First-principles data

formula  space group  system  expt.  functional  remark  result
LaRe3B2  P6/mmm  -  -  GGA-PBE  -  magnetization M 0.00 μB per atom
Li3Te2  P4/nmm  (112) surface  -  r²SCAN  -  surface formation energy 0.19 J/m2
AsIr  #194  -  -  GGA-PBE  -  magnetization M 0.00 μB per atom
rock-salt YS  Fm-3m  -  -  GGA-PBE  -  formation energy -2.03 eV atom⁻¹
Rh4SrTi6  #129  -  -  r²SCAN  -  formation energy -0.61 eV atom⁻¹
F22Pb8Zn3  #2  -  -  r²SCAN  -  formation energy -2.57 eV atom⁻¹
AlRh2Si  #123  -  -  r²SCAN  -  magnetization M 0.00 μB per atom
HO–Si(O)(O)–O–Si–Cl dimers at +1% strain  -  -  -  GGA-PBE  -  strain and steric energy 0.18 eV per dimer; electron removal energy 5.12 eV
Cl4N3Na5  #12  -  -  r²SCAN  -  hole self-trapping energy 0.87 eV; STH level depth 1.89 eV
Cu3Rh-covered rhodium (111) slab strained by −2%  -  -  -  VASP (RPBE)  -  lowest swap energy with the first subsurface layer 0.24 eV; upward shift of OH from the scaling line -0.06 eV; η_ORR 1.25 V; η_HER 0.19 V
MgNiSn  #62  (101) surface  -  RPBE  -  RPBE adsorption energy of H -0.36 eV; E_ads of CH3 (RPBE) 0.75 eV; RPBE-calculated ΔE_ads(H) − ΔE_ads(CH3) -1.11 eV
H–Al pair in polar HfO2 with H on a 3-fold site for Δμ(O) = −3.9 eV  -  -  -  VASP (PBEsol, Makov-Payne)  -  optical ionization energy of the first trapped electron 0.848 eV; E_binding 0.413 eV
negatively charged NV center with two side-site germanium atoms in diamond strained by (−2%, +2%, +2%)  -  -  -  r2SCAN energies of spin-polarised determinants  -  energy of the singlet state above the triplet -0.062 eV
ruthenium monoboride  #194  (10-12) surface  -  GGA-PBE  -  work function 4.80 eV
LiCe2Os  Fm-3m  (100) surface  -  r2SCAN+rVV10  -  work function 2.57 eV
CsCeRh5As2  P4/mmm  (001) surface, another cut  -  GGA-PBE  -  surface formation energy 0.47 J/m2
NaCl-type yttrium monoselenide  -  -  -  r²SCAN  -  magnetization M 0.00 μB per atom
tetragonal BiOCl  P4/nmm  -  band gap 3.44 eV (tetragonal, powder, UV-vis diffuse reflectance)  HSE  -  computed bandgap energy 3.58 eV
BaCaH6Li2  #225  -  -  HSE  -  computed bandgap energy 2.82 eV
rock-salt ThC  Fm-3m  -  -  GGA-PBEsol  -  mean atomic volume 18.6 Å³/atom
AlB3CdFe3  #59  -  -  r²SCAN  the magnetic order is undecided  largest local moment 2.03 μ_B; spontaneous magnetization 0.66 T; Fermi-level spin polarization magnitude 1 %; min(E_non-FM) − E_FM 1 meV per magnetic atom
GeLaRh  #59  -  -  r2SCAN+rVV10  -  mean atomic volume 21.7 Å³/atom
C3Sn2Ti4  #164  -  -  r²SCAN  -  mean atomic volume 13.7 Å³/atom
SiGe grown at 750 °C with 40% Ge and B doping of 10^20 cm⁻³  -  -  -  VASP (PBEsol with hybrid band edges)  -  log10 of the free hole concentration p in cm⁻³ 20.00; μ − μ_sat 0.453 eV